We ran MACE-MPA-0 (machine-learned potential) on MoMnFeGa [F-43m] and found that its Voigt–Reuss–Hill shear modulus is 79.81 GPa, its aggregate Young's modulus Y (VRH) is 210.9 GPa, its elastic tensor component C11 is 250.6 GPa, its elastic tensor component C12 is 170.0 GPa, its elastic tensor component C44 is 125.8 GPa and its isotropic Poisson ratio (VRH) is 0.321.
We ran PET-MAD-S 1.6 (machine-learned potential) on BCW4 [P2/c] (1 + 1 superlattice) and found that its Voigt–Reuss–Hill shear modulus is 150.1 GPa, its aggregate Young's modulus Y (VRH) is 387.6 GPa, its ω_max(Γ) of the simulation cell is 803.4 1/cm, its isotropic Poisson ratio (VRH) is 0.291, its polycrystalline longitudinal elastic wave velocity vl is 5.559 km s⁻¹ and its S-wave velocity of the polycrystalline material is 3.016 km s⁻¹.
When Sc2AsS [R-3m] is calculated with PET-OMat-S (machine-learned potential), the Voigt–Reuss–Hill shear modulus is 54.94 GPa, the aggregate Young's modulus Y (VRH) is 136.3 GPa, the elastic tensor component C11 is 156.9 GPa, the elastic tensor component C12 is 46.15 GPa, the elastic tensor component C13 is 60.69 GPa and the elastic tensor component C33 is 140.4 GPa.
When AsPRu3 [P3m1] (1 + 1 superlattice) is calculated with PET-OMAD-S (machine-learned potential), the Voigt–Reuss–Hill shear modulus is 59.98 GPa, the aggregate Young's modulus Y (VRH) is 164.4 GPa, the ω_max(Γ) of the simulation cell is 364.0 1/cm, the isotropic Poisson ratio (VRH) is 0.370, the polycrystalline longitudinal elastic wave velocity vl is 5.525 km s⁻¹ and the S-wave velocity of the polycrystalline material is 2.509 km s⁻¹.
When CsKRbAu3As2 [R3m] (1 + 1 superlattice) is calculated with PET-OMAD-S+D3(BJ) (machine-learned potential), the Voigt–Reuss–Hill shear modulus is 12.83 GPa, the aggregate Young's modulus Y (VRH) is 33.90 GPa, the ω_max(Γ) of the simulation cell is 237.2 1/cm, the isotropic Poisson ratio (VRH) is 0.321, the polycrystalline longitudinal elastic wave velocity vl is 2.493 km s⁻¹ and the S-wave velocity of the polycrystalline material is 1.280 km s⁻¹.
When IrNiSi3V [R3m] is calculated with MACE-MPA-0 (machine-learned potential), the Voigt–Reuss–Hill shear modulus is 46.46 GPa, the aggregate Young's modulus Y (VRH) is 126.7 GPa, the elastic tensor component C11 is 198.8 GPa, the elastic tensor component C12 is 113.6 GPa, the elastic tensor component C13 is 130.6 GPa and the elastic tensor component C33 is 258.8 GPa.
We ran PET-OMat-S (machine-learned potential) on TaWN [P4/nmm] and found that its Voigt–Reuss–Hill shear modulus is 157.6 GPa, its aggregate Young's modulus Y (VRH) is 405.6 GPa, its elastic tensor component C11 is 508.9 GPa, its elastic tensor component C12 is 272.2 GPa, its elastic tensor component C13 is 189.1 GPa and its elastic tensor component C33 is 534.3 GPa.
When ordered LaAuAl0.5In0.5Ga2 [Pmm2] (1 + 1 superlattice) is calculated with MACE-MPA-0 (machine-learned potential), the Voigt–Reuss–Hill shear modulus is 32.99 GPa, the aggregate Young's modulus Y (VRH) is 86.24 GPa, the isotropic Poisson ratio (VRH) is 0.307, the polycrystalline longitudinal elastic wave velocity vl is 3.779 km s⁻¹, the S-wave velocity of the polycrystalline material is 1.994 km s⁻¹ and the Debye temperature from elastic constants is 237.3 K.
We ran PET-OMAD-S (machine-learned potential) on Y4Zn2MgAl [P4/mmm] (1 + 1 superlattice) and found that its Voigt–Reuss–Hill shear modulus is 29.48 GPa, its aggregate Young's modulus Y (VRH) is 74.72 GPa, its elastic tensor component C11 is 76.11 GPa, its elastic tensor component C12 is 41.70 GPa, its elastic tensor component C13 is 45.05 GPa and its elastic tensor component C33 is 66.68 GPa.
When GaHf4Sn [Pbcm] (2 + 2 superlattice) is calculated with PET-MAD-S 1.6 (machine-learned potential), the Voigt–Reuss–Hill shear modulus is 58.04 GPa, the aggregate Young's modulus Y (VRH) is 147.3 GPa, the isotropic Poisson ratio (VRH) is 0.269, the polycrystalline longitudinal elastic wave velocity vl is 3.923 km s⁻¹, the S-wave velocity of the polycrystalline material is 2.205 km s⁻¹ and the Debye temperature from elastic constants is 265.1 K.
When ordered Hg0.75Zn0.25Se0.25S0.25Te0.5 [P3m1] (1 + 1 superlattice) is calculated with WC, the Voigt–Reuss–Hill shear modulus is 14.83 GPa, the aggregate Young's modulus Y (VRH) is 40.43 GPa, the elastic tensor component C11 is 68.51 GPa, the elastic tensor component C12 is 40.69 GPa, the elastic tensor component C13 is 34.41 GPa and the elastic tensor component C33 is 89.15 GPa.
When wurtzite GaN is calculated with HSE, the Voigt–Reuss–Hill shear modulus is 117.0 GPa, the aggregate Young's modulus Y (VRH) is 292.6 GPa, the elastic tensor component C11 is 366.9 GPa, the elastic tensor component C12 is 130.8 GPa, the elastic tensor component C13 is 91.68 GPa and the elastic tensor component C33 is 396.3 GPa. In experiments on GaN (P63mc), the shear modulus is 118 GPa, the Young's modulus is 308 GPa (single crystal), the C11 is 390 GPa (single crystal, 300 K), the C12 is 141 GPa (wurtzite, 300 K), the C13 is 106 GPa (wurtzite, single crystal, bulk) and the C33 is 398 GPa (wurtzite).